DFT results

At the r²SCAN level, Nb5W3 in Cmmm shows a calculated band gap Eg of 0.00 eV.
According to HSE, trigonal ZrBaTeO6 in P-31c has a calculated band gap Eg of 4.64 eV.
According to QSGW, cubic Al4As3N in P-43m has a calculated band gap Eg of 1.28 eV.
At the HSE level, K4ThO4 in P-421c shows a calculated band gap Eg of 3.70 eV.
According to HSE, orthorhombic ScLi5O4 in Pbca has a calculated band gap Eg of 6.26 eV.
According to r2SCAN+U, rhombohedral CrTm3O6 in R-3 (remark: 4f levels left out) has a calculated band gap Eg of 3.37 eV.
According to r2SCANh, LiAg7B24O40 in P1 has a calculated band gap Eg of 3.76 eV.
According to DD-r2SCANH, monoclinic Al2Si2O7 in C2/c has a calculated band gap Eg of 9.52 eV.
According to r2SCAN+rVV10, Na2Ca2(CO3)3 in Amm2 has a calculated band gap Eg of 5.32 eV. In the lab, Na2Ca2(CO3)3 (Amm2) shows an optical gap of 6.05 eV (powder, UV cutoff edge in diffuse reflectance).
According to TASK, tetragonal ZnSrAsF in P4/nmm has a calculated band gap Eg of 1.53 eV.
According to HSE, CaBeSe2 in I-42d has a calculated band gap Eg of 3.29 eV.
According to HSE, monoclinic MgLaCaSbO6 in Pc has a calculated band gap Eg of 5.67 eV.
At the r²SCAN level, orthorhombic Hf4CaN6 in Cmcm shows a calculated band gap Eg of 1.03 eV.
According to r²SCAN, CdIn2SnP4 in I-42m has a calculated band gap Eg of 0.89 eV.
According to HSE, rhombohedral AlCdSbTe in R3m has a calculated band gap Eg of 1.66 eV.
According to HSE, rhombohedral BaCs2P2O6 in R-3m has a calculated band gap Eg of 6.11 eV.
According to HSE, tetragonal BeMg3Se4 in I-42m has a calculated band gap Eg of 3.79 eV.
At the r²SCAN level, orthorhombic ordered Hf0.5Zr0.5Ge2 in Amm2 shows a calculated band gap Eg of 0.00 eV.
At the HSE level, trigonal VMg32Bi15O72 in P3 shows a calculated band gap Eg of 2.80 eV.
At the r2SCANh level, monoclinic In5Lu6BO18 in Cm shows a calculated band gap Eg of 2.48 eV.
According to r2SCAN0, triclinic Sc7BiY8O24 in P-1 has a calculated band gap Eg of 5.30 eV.
At the HSE level, Mg(HSeO3)2 in P21/c shows a calculated band gap Eg of 5.90 eV.
According to r2SCANh, Li3CuNb8O22 in P1 has a calculated band gap Eg of 2.69 eV.
At the HSE level, 12R-Ru3ZrBa4O12 shows a calculated band gap Eg of 1.33 eV.
At the r²SCAN level, triclinic V8CuBi7O32 in P1 shows a calculated band gap Eg of 0.21 eV.
According to an optimally tuned hybrid with spin-orbit coupling, chalcopyrite AlCuSe2 has a calculated band gap Eg of 2.56 eV. Experiment gives it a band gap of 2.67 eV (chalcopyrite, 298 K).
According to HSE, orthorhombic Sn4AuK3 in Pmmn has a calculated band gap Eg of 0.79 eV.
According to HSE06 with spin-orbit coupling, trigonal InBiTe in P-3m1 has a calculated band gap Eg of 0.00 eV.
According to r²SCAN, LiBa2ScO4 in P4/mmm has a calculated band gap Eg of 2.33 eV.
At the PBE0 level, Cs8Cd7In8RuF48 in Cm shows a calculated band gap Eg of 3.19 eV.
According to HSE, orthorhombic BaGeN2 in Pbca has a calculated band gap Eg of 3.79 eV.
At the r²SCAN level, tetragonal ordered SrPt2SiAs0.5P0.5 in I-4m2 shows a calculated band gap Eg of 0.00 eV.